{"formula": "TaNbCN", "sg": "Pmn2₁", "xc": "DFT (r2SCAN)", "E_f [eV atom⁻¹]": -1.0}
{"formula": "LaEr2In3", "sg": "P4/mmm", "xc": "DFT (PBEsol)", "E_f [eV atom⁻¹]": -0.6}
{"formula": "GaAl2P3", "sg": "Immm", "xc": "WC", "remark": "doubtful: it includes the strain energy of another functional's geometry", "E_f [eV atom⁻¹]": -0.3}
{"formula": "Ga3NP2", "sg": "Imm2", "xc": "r2SCAN+D3(BJ)", "remark": "doubtful: it includes the strain energy of another functional's geometry", "E_f [eV atom⁻¹]": -0.4}
{"formula": "Ti₂AgAl₃", "sg": "P3m1", "xc": "PET-OMAD-S (machine-learned potential)", "E_f [eV atom⁻¹]": -0.1}
{"formula": "ordered ScP₀.₅As₀.₅", "sg": "R3̄m", "xc": "hybrid DFT (HSE06)", "remark": "doubtful: it includes the strain energy of another functional's geometry", "E_f [eV atom⁻¹]": -1.6}
{"formula": "Pb₃SnSTe₃", "sg": "R3m", "xc": "MS2", "remark": "doubtful: it includes the strain energy of another functional's geometry", "E_f [eV atom⁻¹]": -0.4}
{"formula": "ZrTiS4Br3Cl", "sg": "P1", "xc": "MS0", "remark": "doubtful: it includes the strain energy of another functional's geometry", "E_f [eV atom⁻¹]": -1.2}
{"formula": "Pb₂SnBr₆", "sg": "R3̄m", "xc": "rVV10", "E_f [eV atom⁻¹]": -1.1}
{"formula": "ScMn2Si2", "sg": "I4/mmm", "xc": "DFT-LDA", "remark": "doubtful: it includes the strain energy of another functional's geometry", "E_f [eV atom⁻¹]": -0.6}
{"formula": "TiCuZnAl", "sg": "F-43m", "xc": "DFT (r2SCAN)", "E_f [eV atom⁻¹]": -0.2}
{"formula": "Au₃Ni", "sg": "P6₃/mmc", "xc": "MACE-MPA-0 (machine-learned potential)", "E_f [eV atom⁻¹]": 0.1}
{"formula": "Cd₃Mg₃Se₅Te", "sg": "P3m1", "xc": "DFT (r2SCAN)", "E_f [eV atom⁻¹]": -1.0}
{"formula": "V2O", "sg": "P-3m1", "xc": "LAK", "E_f [eV atom⁻¹]": -1.4, "lab value": "V2O (monoclinic): formation enthalpy = -458 kJ/mol (298 K)"}
{"formula": "Zr₂ZnN", "sg": "Cmcm", "xc": "DFT (PBEsol)", "E_f [eV atom⁻¹]": -1.1}
{"formula": "MgAlInSe₄", "sg": "Imma", "xc": "DFT (r2SCAN)", "E_f [eV atom⁻¹]": -1.0}
{"formula": "PtNi₃O₆", "sg": "R3", "xc": "DFT (r2SCAN)", "E_f [eV atom⁻¹]": -1.0}
{"formula": "Ca₄Sn₂SeO₇", "sg": "Pm", "xc": "DFT (PBEsol)", "E_f [eV atom⁻¹]": -2.3}
{"formula": "Sc4Pt4BiSb3", "sg": "P-43m", "xc": "BEEF-vdW", "E_f [eV atom⁻¹]": -1.0}
{"formula": "Ba4N2HCl", "sg": "R-3m", "xc": "optPBE-vdW", "E_f [eV atom⁻¹]": -1.1}
{"formula": "LaY₅Mo₂O₁₂", "sg": "P1", "xc": "DFT (r2SCAN)", "E_f [eV atom⁻¹]": -3.3}
{"formula": "La2PtTe", "sg": "R-3m", "xc": "optB88-vdW", "E_f [eV atom⁻¹]": -1.4}
{"formula": "MgZrIrNi", "sg": "F4̄3m", "xc": "optB86b-vdW", "E_f [eV atom⁻¹]": -0.6}
{"formula": "ordered Hf₀.₅Zr₀.₅Co₂", "sg": "F4̄3m", "xc": "vdW-DF", "E_f [eV atom⁻¹]": -0.3}
{"formula": "Cs₂CaH₄", "sg": "I4/mmm", "xc": "DFT (PBEsol)", "E_f [eV atom⁻¹]": -0.4}
{"formula": "AgIn₂Ga₃S₄Se₄", "sg": "P2", "xc": "hybrid DFT (HSE06)", "E_f [eV atom⁻¹]": -0.7}
{"formula": "B2 magnesium oxide", "xc": "RPA@r2SCAN", "E_f [eV atom⁻¹]": -2.3, "lab value": "MgO (Fm-3m): formation enthalpy = -600 kJ/mol (powder, tabulated experimental enthalpy)"}
{"formula": "ordered CsVTe₀.₅S₀.₅Se₂", "sg": "P1", "xc": "DFT (r2SCAN)", "E_f [eV atom⁻¹]": -1.0}
{"formula": "ordered Sn₀.₂Si₀.₈C", "sg": "I4̄m2", "xc": "PET-MAD-S 1.6+D3(BJ) (machine-learned potential)", "E_f [eV atom⁻¹]": -0.1}
{"formula": "LaYGa₂Si₂", "sg": "P3̄m1", "xc": "BLYP", "remark": "doubtful: it includes the strain energy of another functional's geometry", "E_f [eV atom⁻¹]": -0.5}
{"formula": "Ru4TiO8", "sg": "C2/m", "xc": "rev-vdW-DF2", "remark": "doubtful: it includes the strain energy of another functional's geometry", "E_f [eV atom⁻¹]": -1.3}
{"formula": "AgCr₄NiTe₈", "sg": "F4̄3m", "xc": "PET-OMat-S (machine-learned potential)", "E_f [eV atom⁻¹]": -0.2}